tetragonal CdSiN2 [I-42d] by HSE06 => theoretical band gap 3.05 eV
tetragonal BaSe3 [P-42_1m], at 0.5 GPa by HSE06 => theoretical band gap 1.94 eV [expt.: BaSe3 (P-421m) at ambient pressure: band gap 1.6 eV (powder, optical absorption edge)]
Au6AgPd [Cmmm], on the lattice of Au6LiAg by HSE06 => theoretical band gap 0.00 eV
tetragonal ZnAgNi2 [P4/mmm], at 6 GPa by SOGGA => theoretical band gap 0.00 eV
rhombohedral RhKSe2 [R-3m] by HSE06 => theoretical band gap 1.82 eV
orthorhombic AlGaAsSb [Pmc2_1], (100) biaxial strain, ε = +1% by MVS => theoretical band gap 1.20 eV
hexagonal V4WC5 [P-6m2], lattice parameters set to WMo4C5 values by HISS => theoretical band gap 0.00 eV
tetragonal Hg3CdTe4 [P-4m2] by HSE06 => theoretical band gap 0.27 eV
hexagonal PtBaS [P6_3/mmc] by LDA => theoretical band gap 0.00 eV
tetragonal Zn2Ba2AsSbF2 [P4mm] by r2SCAN+SOC => theoretical band gap 0.00 eV
tetragonal Hf2Pb3O7 [I4/mmm] by HSE06 => theoretical band gap 3.05 eV
tetragonal CuMo7 [P4/mmm], lattice parameters set to Mo7Ag values by HSE06 => theoretical band gap 0.00 eV
rhombohedral BaNa4P2 [R-3m], lattice parameters set to Na4RaP2 values by r2SCAN+SOC => theoretical band gap 1.29 eV
Ga4Te3Se [Pm], +4.5% shear strain between [100] and [010] by HSE06+D3(BJ) => theoretical band gap 0.65 eV
monoclinic Cu2SiS3, (001) biaxial strain, ε = +1.5% by HSE06 => theoretical band gap 2.45 eV [expt.: unstrained Cu2SiS3 (Cc): band gap 2.56 eV (powder)]
cubic Au5Ca [F-43m], lattice parameters set to SrAu5 values by HSE06 => theoretical band gap 0.00 eV [expt.: unstrained Au5Ca (AuBe5 type, F-43m): band gap 0 eV (a metal, no gap)]
tetragonal In2CoSc3 [P4/mmm], (110) biaxial strain, ε = +1.2% by PBEsol+SOC => theoretical band gap 0.00 eV
tetragonal Ru3Nb5 [P4/mmm] by HSE06 => theoretical band gap 0.00 eV
Cd4SeSPo2 [I-4] by LDA (VWN) => theoretical band gap 0.00 eV
rock-salt MgO, ε = +2.25% along [111], all other strain components zero by DD-RSH-CAM => theoretical band gap 8.15 eV [expt.: unstrained MgO (rock-salt, Fm-3m): band gap 7.8 eV (approximate)]
Fr2MoOCl5 [I4mm] by HISS => theoretical band gap 3.70 eV
chalcopyrite ZnGeP2 by HSE12 => theoretical band gap 2.14 eV [expt.: band gap 2.2 eV (chalcopyrite, 0 K, direct)]
rhombohedral La4Ba3O9 [R3] by HSE06 => theoretical band gap 4.28 eV
tetragonal CuNa2AsSe4 [I-42m] by HISS => theoretical band gap 1.68 eV
monoclinic RbPCl6 [C2/m] by HSE12 => theoretical band gap 3.71 eV
monoclinic Ga2Cu2STe3 [C2], (001) biaxial strain, ε = +2% by GGA-PBEsol => theoretical band gap 0.24 eV
orthorhombic Ga3InSbAs3 [Amm2], at 0.5 GPa by M06 => theoretical band gap 1.12 eV
trigonal PtSn2S3Se3 [P3m1], at 2 GPa by HSE06+D3(BJ) => theoretical band gap 0.57 eV
Zn5S2Se2Te [I-4m2] by LDA => theoretical band gap 0.94 eV
rhombohedral Hg7S5Te2 [R3m] by HSE03 => theoretical band gap 0.00 eV
rutile-type ZrO2, at 6 GPa by HSEsol => theoretical band gap 5.31 eV [expt.: ZrO2 (phase not stated) at ambient pressure: band gap 5.8 eV (indirect)]
tetragonal CdAlLa2 [P4/mmm], lattice parameters set to La2InCd values by r2SCAN+D4 => theoretical band gap 0.00 eV